{"compound": "γ-Si3N4", "experiment": "band gap 4.85 eV (powder, soft X-ray emission and absorption)", "method": "HSE06@PBE", "calculated energy band gap [eV]": 4.7}
{"compound": "AlCuO2", "space_group": "P4/mmm", "method": "PBE+U+D3(BJ)", "calculated energy band gap [eV]": 0.0}
{"compound": "cubic NbAgO3", "system": "lattice fixed to that of NaNbO3", "experiment": "unstrained NbAgO3 (Pbcm): band gap 2.8 eV (polycrystal, UV-vis absorption)", "method": "BLYP", "calculated energy band gap [eV]": 1.3}
{"compound": "SnSe2O6", "space_group": "Pa-3", "system": "-0.75% uniaxial strain along [001]", "method": "HSE06@PBE", "calculated energy band gap [eV]": 4.7}
{"compound": "Li2AgN", "space_group": "P4/mmm", "method": "PBEsol", "calculated energy band gap [eV]": 0.2}
{"compound": "SnZnLi2Se4", "space_group": "I-4", "experiment": "SnZnLi2Se4 (Pc): band gap 2.0 eV (powder, diffuse reflectance)", "method": "HSE06", "calculated energy band gap [eV]": 2.4}
{"compound": "SnGeF8", "space_group": "C2/m", "system": "+2% uniaxial strain along [010], other dimensions held", "method": "PBE0@PBE", "calculated energy band gap [eV]": 6.5}
{"compound": "CoCl2", "system": "ultrathin sheet, +2.4% equibiaxial in-plane strain", "method": "HSE06", "calculated energy band gap [eV]": 4.3}
{"compound": "IrCo2PdGe2", "space_group": "P-6m2", "method": "PBEsol", "calculated energy band gap [eV]": 0.0}
{"compound": "GaAs", "space_group": "P63mc", "system": "lattice fixed to that of GaP", "experiment": "unstrained GaAs (cubic, F-43m): band gap 1.42 eV (direct)", "method": "PBE", "calculated energy band gap [eV]": 0.9}
{"compound": "GaLiCl4", "space_group": "C2/m", "system": "ε_[010] = -3%, uniaxial", "method": "PBE+D3(BJ)", "calculated energy band gap [eV]": 3.1}
{"compound": "ZrTiV2Co4Si4", "space_group": "Pm", "method": "r2SCAN", "calculated energy band gap [eV]": 0.0}